zinc-blende SiC (+1.2% axial strain in the [001] direction) was studied in HSE06@PBE, where its calculated Eg (direct) equals 5.764 eV. Measurements on unstrained SiC (cubic, F-43m) find a smallest direct gap of 6.0 eV (300 K). Within HSE06@PBE, 8H-ZnS (8 GPa) is found to have a calculated Eg (direct) of 3.870 eV. Experiment gives ZnS (8H, P63mc) at ambient pressure a band gap of 3.83 eV. monoclinic SnSiO₄ (P2) was studied in HSEsol, where its calculated Eg (direct) equals 4.360 eV. Within HSE06@PBE, sphalerite ZnTe (+1% isotropic strain within the (001) plane) is found to have a calculated Eg (direct) of 1.799 eV. In the lab, unstrained ZnTe (sphalerite, F-43m) shows a band gap of 2.25 eV (at Γ). Within DFT-PBEsol, ZrHf2TiS8 (C222) (+2% uniaxial strain along [001]) (remark: doubtful: the gap is so narrow that the bands may be crossed or inverted) is found to have a calculated Eg (direct) of 0.106 eV. Within HSE06@PBE, monoclinic Zr₂As₃NS₁₂ (Pm) is found to have a calculated Eg (direct) of 2.095 eV. Within DFT-PBE, ilmenite NaNbO₃ is found to have a calculated Eg (direct) of 4.094 eV. Measurements on NaNbO3 (Pbcm) find a smallest direct gap of 4.45 eV (295 K, spectroscopic ellipsometry). Within GW (G0W0@LDA), t-ZrO₂ (1.5 GPa) (remark: doubtful: the result may have an error that comes from the set-up or the analysis) is found to have a calculated Eg (direct) of 5.713 eV. As measured, ZrO2 (tetragonal, P42/nmc) has a smallest direct gap of 5.87 eV (film, nanostructure, 5 nm layers in Al2O3 nanolaminate, Al2O3 absorption subtracted, optical transmission and reflection). GaAl2BAs4 (Cm) was studied in DFT-PBE (remark: doubtful: the gap is so narrow that the bands may be crossed or inverted), where its calculated Eg (direct) equals 0.599 eV. monoclinic Pb₃Ti₂SnO₉ (Cm) (+1.5% isotropic strain within the (001) plane) was studied in PBE0, where its calculated Eg (direct) equals 4.114 eV. Within DFT-PBEsol, orthorhombic Al₂TiO₅ (Cmc2₁) (uniaxial [010] strain of +3%, laterally clamped) is found to have a calculated Eg (direct) of 3.200 eV. monoclinic Ge₅Si₉ (C2) (+1.6% biaxial (001) strain at constant perpendicular cell length) was studied in HSE06@PBE, where its calculated Eg (direct) equals 1.465 eV.